Simulation summary

DFT-LDA run on rocksalt TiC (001) in Fm-3m, 13.0-Å-thick slab finished: work function Φ = 4.93 eV [observed: work function 3.8 eV ((001) face, experiment quoted from Oshima et al.)]
DFT-LDA run on SnBiSbTe₄ in R3m, atomically thin sheet, layer count 2 finished: cleavage energy = 0.36 J/m²
DFT-LDA run on LiNbS₃ (11-20) in R-3, 6.1-Å-thick slab (remark: doubtful: it includes the strain energy of another functional's geometry) finished: surface energy = 0.54 J/m²
SCAN run on B₃P₂As in Imm2, Te at the As position, 1 out of 5 (remark: doubtful: it includes the strain energy of another functional's geometry) finished: substitutional energy = 2.76 eV
MACE-MPA-0+D3(BJ) (machine-learned potential) run on ordered In₀.₅Al₀.₅N in Pmn2₁ finished: E_form = -0.75 eV/atom
r²SCAN+D3(BJ) run on HfPtS₄ in P2/m, atomically thin sheet, 1 layer thick (remark: doubtful: the cell's symmetry or starting geometry may have kept it from a lower structure) finished: mean nearest-neighbor separation = 2.438 Å, distance between the outermost atomic planes = 2.923 Å
DFT (PBE) run on Nb2CTe in Imm2, (100) surface, 9.6 Å film finished: density of electronic states g(E) within roughly 0.2 eV on either side of the Fermi level = 0.541 states/eV per atom
r2SCAN meta-GGA run on InAs, (110)-oriented film, ca. 13 Å thick finished: calculated band-gap energy = 0.91 eV
DFT (PBEsol) run on epsilon-Cu₃Sn (100) in Pmmn, 8.5-Å-thick slab finished: work function Φ = 4.65 eV
rev-vdW-DF2 run on CsBrF₄ in C2/m, Se at the Br position (site 2 of 2), 1 out of 4 finished: M_tot per cell = 1 μB, largest atomic spin magnetic moment = 0.459 μB
SevenNet-l3i5 (machine-learned potential) run on ordered Hf₀.₂₅Ti₀.₇₅O₂ in Cmmm finished: E_form = -3.13 eV/atom
PET-MAD-S 1.6 (machine-learned potential) run on rhombohedral Sb in R-3m finished: cell volume per atom = 31.7 Å^3/atom [observed: volume 29.99 Å³/atom (78 K, diffraction)]
r2SCAN meta-GGA run on PdAg₃, (100)-oriented film, ca. 10 Å thick finished: work function Φ = 4.44 eV
r²SCAN+SOC run on ThPt₂Si₂ (100) in P4/nmm, 8.5-Å-thick slab (remark: doubtful: it includes the strain energy of another functional's geometry) finished: surface energy = 1.55 J/m²
DFT (PBEsol) run on layered LiCoO2 in R-3m, neutral Li interstitial, 28-atom cell (remark: doubtful: the moment doesn't fit the electron count, so bands are partly filled on this k-mesh) finished: M_tot per cell = 0.817 μB, largest atomic spin magnetic moment = 0.133 μB
PET-MAD-S 1.6 (machine-learned potential) run on Hf3ZrMo2N6 in R3, Nb substituting for Zr, 1 in 4 finished: substitutional energy = 0.55 eV
HSE06@PBE run on CsAgCl₂ (001) in Cmcm, 11.6-Å-thick slab finished: electron affinity χ = 2.46 eV
DFT (PBEsol) run on AlN in F-43m, (110) surface, 6.2 Å film finished: electron affinity χ = 3.33 eV [observed: AlN (P63mc): electron affinity 1.9 eV]
DFT (PBEsol) run on spinel LiZnNbO₄, Ta at the Nb position, 1 out of 4 finished: substitutional energy = -0.51 eV
DFT (PBE) run on HfO2 in P42/nmc, Lu substituting for Hf, 1 in 8 (remark: doubtful) finished: length of lattice vector c = 5.210 Å, avg. dopant–NN distance (4 neighbors) = 2.249 Å, volume change per atom = 1.660 %
DFT (PBEsol) run on CoPtGeSi (010) in Pmc2₁, 18.1-Å-thick slab finished: surface energy = 2.01 J/m²
r2SCAN meta-GGA run on ordered Sn₀.₅Ge₀.₅ in P3m1, Mn at the Sn position (site 3 of 4), 1 out of 16 finished: length of lattice vector a = 4.272 Å, length of lattice vector c = 14.41 Å, avg. dopant–NN distance (4 neighbors) = 2.552 Å, volume change per atom = -1.509 %
vdW-DF-cx run on SnSi₂ (110) in I4/mmm, 7.1-Å-thick slab finished: surface energy = 0.87 J/m²
DFT (PBE) run on KPt2Se3 in R-3m, neutral K vacancy, 24-atom cell (remark: doubtful) finished: M_tot per cell = 0.965 μB
DFT (PBE) run on ordered In₀.₇₅Ga₀.₂₅Te in I422 finished: highest zone-center phonon frequency of the computed cell = 177.2 1/cm
DFT (PBE) run on PtSeTe (11-20) in P3m1, 9.8-Å-thick slab finished: density of electronic states g(E) within roughly 0.2 eV on either side of the Fermi level = 0.383 states/eV per atom
DFT (PBEsol) run on beta-LiAl in Fd-3m, (110) surface, 4.5 Å film finished: surface energy = 0.77 J/m²
r2SCAN meta-GGA run on hcp Cu, neutral B interstitial, 36-atom host supercell finished: displacement d_max of the most displaced host atom = 0.145 Å
DFT-LDA run on Co₃IrGa₁₂ in Amm2 (remark: doubtful: it includes the strain energy of another functional's geometry) finished: ΔE_mix vs. P42/mnm IrGa₃ and P42/mnm CoGa₃ = -1.735 meV per atom
MACE-MPA-0 (machine-learned potential) run on LiCoF₄ (010) in P2₁/c, 4.8-Å-thick slab (remark: not the ground state) finished: surface energy = 0.30 J/m²
optB88-vdW run on Ti₃MoN₂ (010) in Imm2, 6.2-Å-thick slab (remark: doubtful: it includes the strain energy of another functional's geometry) finished: surface energy = 2.12 J/m²
rVV10 run on ZnPbNP (11-20) in P3m1, 5.7-Å-thick slab finished: work function Φ = 5.35 eV